First-principles data

MgSnBi2 (R3m, no. 160); BLYP; average DOS within approximately ±0.4 eV of the Fermi level 0.317 states/eV per atom
WNbS2Se2 (P3m1); LDA; average DOS within approximately ±0.4 eV of the Fermi level 0.386 states/eV per atom
Tl6Sb5Bi (P-4m2, no. 115); PBE; average DOS within approximately ±0.4 eV of the Fermi level 0.206 states/eV per atom
NbSn2 (Fddd, no. 70); LDA; average DOS within approximately ±0.4 eV of the Fermi level 0.528 states/eV per atom
LiMg6MnO8 (P4/mmm), neutral O vacancy (next to 4 Mg and 2 Mn), 32-atom cell; r²SCAN; average DOS within approximately ±0.4 eV of the Fermi level 0.025 states/eV per atom; spin polarization near the Fermi level 97.76 %; total magnetic moment per cell 8 Bohr magnetons; maximum local spin moment 3.405 Bohr magnetons
TiSe2, vanadium-on-Ti substitution in a sheet, site fraction 1/12; PBE; average DOS within approximately ±0.4 eV of the Fermi level 0.326 states/eV per atom; spin polarization near the Fermi level 21.88 %; total magnetic moment per cell 1.47 Bohr magnetons; maximum local spin moment 1.147 Bohr magnetons
SrAl4 (I4/mmm, no. 139); LAK; average DOS within approximately ±0.4 eV of the Fermi level 0.237 states/eV per atom
IrO2 (P42/mnm), P substituting for O, 1 in 16; PBE; average DOS within approximately ±0.4 eV of the Fermi level 0.478 states/eV per atom
FeCo2Ni (R3m, no. 160); revPBE; average DOS within approximately ±0.4 eV of the Fermi level 1.052 states/eV per atom; spin polarization near the Fermi level -61.64 %; maximum local spin moment 2.543 Bohr magnetons
TiWCo6 (P4/mmm, no. 123); PBE; average DOS within approximately ±0.4 eV of the Fermi level 1.067 states/eV per atom
hexagonal Laves phase TiFe2; PBE; average DOS within approximately ±0.4 eV of the Fermi level 1.114 states/eV per atom; spin polarization near the Fermi level -7.84 %; maximum local spin moment 1.558 Bohr magnetons [expt.: ordered moment 1.4 μB (for Fe, the largest, on the 6h site, at 4 K)]
TaSn3Se8, In_Sn (site 1 of 2) in a sheet, site fraction 1/6; PBEsol; average DOS within approximately ±0.4 eV of the Fermi level 0.203 states/eV per atom
ordered PtGe0.5Si0.5 (Pmc21, no. 26); PBEsol; average DOS within approximately ±0.4 eV of the Fermi level 0.266 states/eV per atom
Hf2CN (R-3m, no. 166), V_Hf^{0} (next to 6 C), 32-atom simulation cell; r²SCAN; average DOS within approximately ±0.4 eV of the Fermi level 0.165 states/eV per atom
TiMoN2 (P-6m2), neutral O interstitial, 36-atom cell; PBE; average DOS within approximately ±0.4 eV of the Fermi level 0.345 states/eV per atom
body-centered cubic Nb; PW91; average DOS within approximately ±0.4 eV of the Fermi level 1.379 states/eV per atom
Mo2C (Pbcn, no. 60), W_Mo, W doping level: 12.5%; PW91; average DOS within approximately ±0.4 eV of the Fermi level 0.544 states/eV per atom
TaNb2N3 (P-6m2, no. 187), V_Ta^{0}, 24-atom simulation cell; PBE; average DOS within approximately ±0.4 eV of the Fermi level 0.282 states/eV per atom
HfTe2 (P-3m1, no. 164), Te_Hf^{0}, 27-atom simulation cell; r²SCAN; average DOS within approximately ±0.4 eV of the Fermi level 0.202 states/eV per atom
HfTaSi2 (R-3m, no. 166), V_Hf^{0}, 28-atom simulation cell; PBE; average DOS within approximately ±0.4 eV of the Fermi level 0.536 states/eV per atom
delta′-Ti2N, V_N^{0}, 30-atom simulation cell; PBE; average DOS within approximately ±0.4 eV of the Fermi level 0.613 states/eV per atom
gray antimony (Sb), Sn_Sb, (0001)-oriented, in-plane biaxial strain of +1.5%, 1 of 32 sites doped; PBEsol; average DOS within approximately ±0.4 eV of the Fermi level 0.292 states/eV per atom
HfTi3C2N2 (Pmm2, no. 25), V_Hf^{0}, 32-atom simulation cell; LDA; average DOS within approximately ±0.4 eV of the Fermi level 0.220 states/eV per atom
SnGeS2Te2, free-standing 2D crystal; PBE; average DOS within approximately ±0.4 eV of the Fermi level 0.312 states/eV per atom
Co2PtPdSi4 (Pm, no. 6), V_Co^{0} (next to 2 Co, 2 Pt and 6 Si), 32-atom simulation cell; PBE; average DOS within approximately ±0.4 eV of the Fermi level 0.314 states/eV per atom
FeCoB2 (Pmn21, no. 31), V_B^{0} (site 1 of 2), 32-atom simulation cell; PBEsol; average DOS within approximately ±0.4 eV of the Fermi level 0.717 states/eV per atom; spin polarization near the Fermi level -53.20 %; total magnetic moment per cell 11.09 Bohr magnetons; maximum local spin moment 1.536 Bohr magnetons
Nb2CP (P63/mmc), neutral Nb vacancy, 32-atom cell; LDA; average DOS within approximately ±0.4 eV of the Fermi level 0.282 states/eV per atom
Ru3Sb (Pm-3m, no. 221), Sb_Ru^{0}, 32-atom simulation cell; PBEsol; average DOS within approximately ±0.4 eV of the Fermi level 1.351 states/eV per atom
AgSnSe2 (R-3m, no. 166), S_Se, site fraction 1/14; AM05; average DOS within approximately ±0.4 eV of the Fermi level 0.282 states/eV per atom
Ir2PtPdSi4 (Pm, no. 6); PBEsol; average DOS within approximately ±0.4 eV of the Fermi level 0.168 states/eV per atom
W2ReMoO8, sheet; PBE (remark: doubtful); average DOS within approximately ±0.4 eV of the Fermi level 0.275 states/eV per atom
AuCuSn2 (P3m1, no. 156), In_Sn (site 1 of 6), In doping level: 5.56%; r²SCAN; average DOS within approximately ±0.4 eV of the Fermi level 0.307 states/eV per atom